Computed values

Within LAK, Y2PdCdAl4 (No. 38) is found to have a mean density of states in a window of roughly ±0.2 eV centred on E_F of 0.349 states/eV per atom.

Within PBEsol, Ta2Mn3Si (No. 166) is found to have a magnetic moment per atom of 0.46 μB per atom.

Within PET-OMAD-S (machine-learned potential), Ca6SeS5 (No. 12) is found to have a volume of 22.8 Å3/atom.

Within HSE12s, Co2LiSn (No. 225) (remark: doubtful: a missing or small moment may come from starting with too little spin, or none) is found to have a mean density of states in a window of roughly ±0.2 eV centred on E_F of 0.266 states/eV per atom, a modulus of rigidity (Hill average) of 88.54 GPa, an E_VRH of 219.5 GPa, a stiffness matrix element C11 of 221.2 GPa, a stiffness matrix element C12 of 100.0 GPa and a stiffness matrix element C44 of 114.2 GPa.

Within LDA, L12 Ni3Ge (No. 221) ([111] axis strained uniaxially by -0.8%) (remark: without LO-TO splitting) is found to have a highest Γ-point phonon frequency of 309 cm-1.

LaScGa4 (P6/mmm) was studied in HSE12+SOC, where its theoretical band gap equals 0.00 eV.

NaAgGa2Te4 (No. 82) was studied in HSEsol, where its volume equals 31.4 Å3/atom.

Within PBEsol, GeS2 (No. 43) ([010] axis strained uniaxially by +1.6%) is found to have an a of 10.97 Å, a unit-cell edge length b of 22.91 Å, a c-axis length of 7.977 Å, a ρ of 2.718 g/cm³, a mean NN distance of 2.230 Å and a d_min(S–first shell) of 2.227 Å. In the lab, GeS2 (Fdd2) shows a = 11.66, b = 22.34, c = 6.86 Å (diffraction, on the paper's own axes). In the lab, unstrained GeS2 (orthorhombic, Fdd2) shows a density of 2.94 g/cm³ (single crystal).

PtAg2In (No. 119) was studied in HSE06, where its volume equals 17.5 Å3/atom.

Bi4S4I3Cl (P3m1) was studied in SOGGA, where its orientationally averaged electronic relative permittivity ε_r,∞ equals 8.637 and its directionally averaged long-wavelength refractive index equals 2.939.

Within HSE06, TiVSi (No. 129) ([100] axis strained uniaxially by -1%) is found to have a volume of 14.2 Å3/atom.

Within PBEsol, CaInGe (C2/m) is found to have an intrinsic resistivity at 300 K of 43.9 μΩ·cm.

PbSn2ZnSe3S (Cm) was studied in r2SCAN, where its conduction-band effective mass equals 0.40 m_0.

LaCoPoO6 (No. 149) (+4.5% biaxial strain parallel to (0001)) was studied in PBEsol, where its theoretical E_g (direct) equals 0.656 eV.

rhombohedral LaFeO3 (+2.4% biaxial (0001) strain at constant perpendicular cell length) was studied in PBEsol, where its mean density of states in a window of roughly ±0.2 eV centred on E_F equals 0.558 states/eV per atom, its DOS spin polarization near E_F equals -60.79 % and its max. atomic spin moment m_s equals 2.752 μ_B. Measurements on unstrained LaFeO3 (Pnma) find an ordered moment of 4.4 μB (for Fe, 110 K, neutron powder diffraction).

Within r²SCAN+D4, matlockite-type BaFCl (sheared by +2.4% between the [001] and [110] axes) is found to have a theoretical band gap of 5.91 eV.

TaNbAs2P2 (Cm) was studied in SOGGA, where its E_form equals -0.68 eV/atom.

AgCu2AlS4 (No. 121) was studied in PBEsol+D3(BJ), where its mean density of states in a window of roughly ±0.2 eV centred on E_F equals 0.692 states/eV per atom.

ordered ZrTe0.5S0.5 (No. 26) was studied in r²SCAN+SOC, where its E_form equals -1.28 eV/atom.

Ta4GaGe (No. 97) was studied in HSEsol+SOC, where its mean density of states in a window of roughly ±0.4 eV centred on E_F equals 0.409 states/eV per atom.

ZrNbIn (No. 107) was studied in PET-OMat-S (machine-learned potential) (remark: doubtful: the cell is unstable against strain in DFT), where its modulus of rigidity (Hill average) equals 29.48 GPa, its E_VRH equals 81.04 GPa, its stiffness matrix element C11 equals 129.9 GPa, its stiffness matrix element C12 equals 123.2 GPa, its stiffness matrix element C13 equals 80.55 GPa and its stiffness matrix element C33 equals 145.1 GPa.

MgZrFe4 (No. 216) was studied in PBEsol+DMFT, where its maximum dynamically screened moment of a d shell in the paramagnetic state equals 1.282 μ_B, its largest equal-time local magnetic moment of any d shell equals 2.141 μ_B and its mass enhancement factor equals 2.977.

Within r2SCAN, CuAgHgSnS4 (No. 82) (+1.5% biaxial strain parallel to (001)) is found to have a volume of 23.1 Å3/atom.

Within PET-OMat-S (machine-learned potential), CsZnAs (No. 194) is found to have a modulus of rigidity (Hill average) of 16.31 GPa, an E_VRH of 40.38 GPa, a stiffness matrix element C11 of 64.85 GPa, a stiffness matrix element C12 of 18.69 GPa, a stiffness matrix element C13 of 7.68 GPa and a stiffness matrix element C33 of 42.06 GPa.

Within r2SCAN, Ti4AuZn (No. 123) (in the unit cell of Ti4NiZn) is found to have a mean NN distance of 2.700 Å and a ⟨d⟩ from the Au site to its 8 NNs of 2.773 Å.

SrPtAuZn (No. 160) (in the unit cell of SrPtCuZn) was studied in MACE-MPA-0 (machine-learned potential) (remark: without LO-TO splitting), where its highest Γ-point phonon frequency equals 194 cm-1.

Within r2SCAN, SnGe (F-43m) (-2.25% biaxial strain in the (110) plane) is found to have a mean density of states in a window of roughly ±0.2 eV centred on E_F of 0.018 states/eV per atom, a strain energy E_s of 11.89 meV per atom and an average of the two in-plane principal stresses (tension taken as positive) of -2.888 GPa.

Within PBEsol, ordered Sr0.5Ca0.5Sb2 (No. 2) (+1% biaxial strain parallel to (001)) is found to have a lowest ω_opt(Γ) (< 0 if imaginary) of 37.94 cm-1.

Ru (Fmm2) was studied in PBEsol, where its lowest ω_opt(Γ) (< 0 if imaginary) equals 82.01 cm-1.

Within PET-OMat-S (machine-learned potential), Mo4GaGeC2 (P-6m2) is found to have an E_form of -0.14 eV/atom.

NbVN (No. 157) was studied in PBEsol, where its E_form equals -1.05 eV/atom.

BaAu3Ge (No. 107) was studied in optB88-vdW (remark: doubtful: it includes the strain energy of another functional's geometry), where its E_form equals -0.54 eV/atom.